Q: What does HSE06 give for BaLaZnNbO6 (P1)?
A: The theoretical width of the largest electronic gap close to EF is 4.937 eV and the theoretical E_LUMO − E_HOMO is 4.937 eV.

Q: What does SevenNet-0 (machine-learned potential) give for a (010) slab of Ba5ZnIn2 intermetallic (Pbam) (7.1 Å film)?
A: The surface energy γ is 0.07 J m⁻².

Q: What does SevenNet-l3i5 (machine-learned potential) give for the point defect V_Sb^0 (site 4 of 4) in AlAs2Ga5Sb4 (Cm) (36-atom cell, from the pure elements)?
A: The formation energy is 2.10 eV.

Q: What does PBEsol give for Ga substituting for Si (5-fold site) in La2ScPd4Si3 (C222) (1 in 9)?
A: The substitution energy is 0.38 eV.

Q: What does r²SCAN+SOC give for a (10-10) slab of Mg4Rh2PtAu intermetallic (R-3m) (3.8 Å film)?
A: The work function is 3.77 eV.

Task: estimate the AM05 result for strontium oxide (Sr4O3) (P-43m).
Answer: E_form -2.28 eV atom⁻¹

Q: What does r2SCAN give for the (110) surface of RhCu8 (I4/mmm) (10.7 Å film)?
A: The near-Fermi-level density of states (DOS, window half-width ≈ 0.2 eV) is 0.431 states/eV per atom.

Q: What does PBEsol give for a (10-10) slab of Nb3V3Pt2 intermetallic (R32) (8.1 Å film)?
A: The surface energy γ is 2.83 J m⁻².

Task: estimate the LDA result for a Cu2GeHgS2Se2(110) slab (Fmm2) (11.2 Å film).
Answer: work function 5.48 eV

Task: estimate the r²SCAN+rVV10 result for HfIrCoAl intermetallic (I-4m2).
Answer: near-Fermi-level density of states (DOS, window half-width ≈ 0.4 eV) 0.245 states/eV per atom, spin polarisation in the vicinity of the Fermi level 93.82 % and largest atomic spin magnetic moment 1.288 μ_B

Task: estimate the LDA result for a (010) slab of iridium telluride (IrTe5) (C2/m) (6.1 Å film) (remark: doubtful: it includes the strain energy of another functional's geometry).
Answer: surface energy γ 0.67 J m⁻²

Q: What does HSE12s give for RuIr intermetallic (P-6m2)?
A: The near-Fermi-level density of states (DOS, window half-width ≈ 0.2 eV) is 0.716 states/eV per atom.

Task: estimate the r2SCAN result for CaFeGe2O6 (C2/c).
Answer: cell volume per atom 12.1 A^3/atom

Q: What does HSE06+D3 give for a sheet of Ca2Cl2S (R-3m) (3 layers)?
A: The theoretical smallest valence-to-conduction band gap at the same k-point is 5.475 eV.

Q: What does LDA give for a Br4Cl2Rb2Tc(101) slab (I4/mmm) (17.5 Å film)?
A: The near-Fermi-level density of states (DOS, window half-width ≈ 0.2 eV) is 1.132 states/eV per atom.

In experiments on undoped Sr2SnO4 (Cmce), the optical gap is 4.6 eV (roughly, at an unstated temperature, by optical absorption).
Task: estimate the HSE06 result for the point defect Na_Sn in strontium tin oxide (Sr2SnO4) (P42/ncm) (1 in 4).
Answer: theoretical width of the largest electronic gap close to EF 2.329 eV, theoretical E_LUMO − E_HOMO 0.435 eV, net spin magnetization integrated over the cell 3 μ_B and largest atomic spin magnetic moment 0.702 μ_B

Q: What does r2SCAN give for Cd2MgSTe3Zn (Cm)?
A: The average bond length from Zn to its 4 closest atoms is 2.616 Å and the average bond length from Mg to its 4 closest atoms is 2.727 Å.

Q: What does PET-MAD-S 1.6+D3(BJ) (machine-learned potential) give for At2Bi3LiO4 (Amm2) (remark: without LO-TO splitting)?
A: The ω_max(Γ) is 519 1/cm.

Q: What does HSE06 give for SSeTeZn3 (Imm2)?
A: The lattice constant a is 4.082 Å, the b is 4.083 Å, the unit-cell edge length c is 17.19 Å, the ρ_calc is 5.040 g/cc, the mean NN distance is 2.461 Å and the shortest interatomic distance is 2.398 Å.

Task: estimate the SG4 result for Y substituting for Hf in Hf2S (P63/mmc) (1 in 16).
Answer: substitution energy 0.20 eV

Q: What does PBEsol give for a (110) slab of V5Cr3 intermetallic (P4/mmm) (10.2 Å film)?
A: The work function is 4.86 eV.

Q: What does HSE06 give for a (100) slab of gadolinium osmium silicide (GdOs2Si2) (I4/mmm) (8.3 Å film) (remark: doubtful: it includes the strain energy of another functional's geometry)?
A: The surface energy γ is 2.63 J m⁻².

Q: What does HSE06 give for a (010) slab of magnesium lanthanum platinum oxide (MgLa2PtO6) (P21/c) (11.3 Å film)?
A: The surface energy γ is 1.52 J m⁻².

Task: estimate the r2SCAN result for TiAlMo12 intermetallic (P2/m).
Answer: average bond length from Ti to its 8 closest atoms 2.737 Å and average bond length from Al to its 8 closest atoms 2.758 Å

Q: What does r2SCAN give for the point defect S_P in zirconium iridium phosphide (ZrIrP) (Pnma) (1 in 8)?
A: The lattice constant a is 6.562 Å, the b is 3.823 Å, the unit-cell edge length c is 7.399 Å, the average of the 9 shortest interatomic distances from the doping site is 2.662 Å and the relative variation of the volume per atom is 0.601 %.

Q: What does PBEsol give for Sc6Sb3AsSe2 (C2/m)?
A: The near-Fermi-level density of states (DOS, window half-width ≈ 0.4 eV) is 0.384 states/eV per atom.

Task: estimate the rev-vdW-DF2 result for a sheet of zirconium tin selenide (ZrSnSe4) (P2/m) (2 layers).
Answer: near-Fermi-level density of states (DOS, window half-width ≈ 0.2 eV) 0.241 states/eV per atom

Q: What does HSE12s give for MoWRe2S4Te4 (Cm)?
A: The near-Fermi-level density of states (DOS, window half-width ≈ 0.4 eV) is 0.149 states/eV per atom.

Q: What does PBEsol give for Bi substituting for Cu in PtCu3 (Pm-3m) (1 in 24)?
A: The near-Fermi-level density of states (DOS, window half-width ≈ 0.4 eV) is 0.337 states/eV per atom.

Q: What does r²SCAN+rVV10 give for the point defect Ge_P in CrPS4 (C2/m) (1 in 6)?
A: The net spin magnetization integrated over the cell is 17 μ_B and the largest atomic spin magnetic moment is 2.832 μ_B.

Task: estimate the PBEsol result for the point defect Ti_In (site 1 of 3) in indium telluride (In7Te10) (R32) (1 in 14).
Answer: substitution energy 0.93 eV

Q: What does PBEsol give for Ba3Sc2Bi4 intermetallic (C2/m)?
A: The cell volume per atom is 37.4 A^3/atom.